First-principles data

## a-Nb0.7Mg0.3O2.05 on a MoS2 monolayer substrate
r2SCAN results
remark: a learned potential made the glass; this method failed its lab check
mass density of the insulator: 3.879 g/cc
ε_inf (insulator): 3.873

## Cs2RbVF6 (R-3m)
r2SCAN+SOC results
MCA constant: -0.12 MJ/m³
E_MAE: -0.14 meV per magnetic atom

## CuAu2F8 (P-1)
r2SCAN+U+rVV10 results
magnitude of C_Q(Au): 401 MHz
highest ν_NQR(Au): 201 MHz

## Pd6Au2Sb (C2/m)
r2SCAN results
V_zz(Au): -5.62 ×10²¹ V/m²
η_Q(Au): 0.23
magnitude of C_Q(Au): 74.3 MHz
highest ν_NQR(Au): 37.5 MHz

## Fe2Rh (I4/mmm)
r2SCAN+SOC results
m_orb(Fe) for M ∥ c: 0.059 μB
m_orb(Rh) for M ∥ c: 0.061 μB
orbital moment of Fe for a-axis magnetisation: 0.060 μB
orbital moment of Rh for a-axis magnetisation: 0.068 μB

## Ca2HfO4 (Pbam), oxygen interstitial (O_i)
r2SCAN with HSE06 band edges results
remark: further charges may be stable
transition level (0/2-) above E_v: 2.23 eV
transition level (0/2-) below E_c: 3.23 eV

## CsTmZnSe3 (Cmcm), gadolinium-for-thulium substitution (Gd_Tm), in the growth that favours it most
r2SCAN+rVV10 with HSE06 band edges results
defect formation energy of the 0 charge state for E_F at the valence band edge: -0.01 eV

## Co3CrS4 (Cm)
r2SCAN results
maximum sphere-projected spin moment: 1.96 μB

## Cs2Cu2CrS4 (P4_2/mcm)
r2SCAN+SOC results
MCA constant: 0.11 MJ/m³
E_MAE: 0.15 meV per magnetic atom

## Mn2FeAl (Pmmm)
r2SCAN+SOC results
MCA constant: 0.36 MJ/m³
E_MAE: 0.039 meV per magnetic atom

## Ta12MoO33 (C2)
r2SCAN results
dimensionless Fröhlich coupling strength for electrons: 2.49
conduction-band polaron binding energy: 188 meV

## V5Ga2C3 (R-3m)
r2SCAN results
energy of the lowest plasmon mode: 13.56 eV
spectral extent of optical hyperbolicity: 0.00 eV

## Zr3Co2Au3 (P-62m)
r2SCAN+SOC results
MCA constant: -0.16 MJ/m³
E_MAE: -0.070 meV per magnetic atom

## Ti4Ir2Pd3 (C2/m), 193Ir Mössbauer spectrum
r2SCAN results
QS(Ir): -1.63 mm/s
V_zz(Ir): -9.92 ×10²¹ V/m²
η_Q(Ir): 0.64

## C2H12Fe2N2O10P2 (P2_1/c)
r2SCAN+SOC results
Fe orbital moment for magnetization along [1 0 −0.01]: 0.015 μB
orbital magnetic moment of iron with spins along the b axis: 0.016 μB

## parawollastonite (CaSiO3) (P21/c), interstitial Ca, in the growth that favours it most
r2SCAN with HSE06 band edges results
remark: further charges may be stable
defect formation energy at mid-gap: 0.51 eV

## CaIr2In5 (Immm)
r2SCAN results
magnitude of C_Q(Ir): 289 MHz
highest ν_NQR(Ir): 150 MHz

## LaY3Cr4O12 (Pm)
r2SCAN results
T_N: 106 K
magnetic ordering temperature in the mean-field approximation: 157 K
bandwidth of spin-wave excitations: 29 meV
minimum spin-wave velocity: 7.8 km/s

## Zr2CrPd (P4/mmm)
r2SCAN results
Curie temperature (Tc): 656 K
magnetic ordering temperature in the mean-field approximation: 921 K
paramagnetic Curie temperature θ_p: 921 K
bandwidth of spin-wave excitations: 667 meV
spin-wave exchange stiffness D: 1160 meV Å²
exchange stiffness A: 7.9 pJ/m

## Mn4CuAlC2 (P-6m2)
r2SCAN+SOC results
MCA constant: 0.037 MJ/m³
E_MAE: 0.0052 meV per magnetic atom

## Bi2Se2S (R3m), sulfur vacancy (V_S)
HSE06 results
remark: further charges may be stable
transition level (2+/0) above E_v: 1.02 eV
transition level (2+/0) below E_c: 0.09 eV

## Hf3Co2Ir (P4/mmm)
r2SCAN+SOC results
MCA constant: 0.48 MJ/m³
E_MAE: 0.15 meV per magnetic atom
anisotropy field: 4.0 T
magnetic hardness parameter √(K/(μ₀M_s²)): 2.60
theoretical limit of the magnetic energy product (BH)_max: 18 kJ/m³

## Mn3O4F2 (P21/c)
r2SCAN+U results
D(E_F): 0.05 per eV per atom
unrenormalised electronic heat capacity coefficient: 1.08 mJ/(mol K²)

## Ba2As (Cmce)
r2SCAN+rVV10 results
volume: 52 A^3/atom
experiment: Ba2As (I4/mmm): volume 38.07 Å³/atom (diffraction)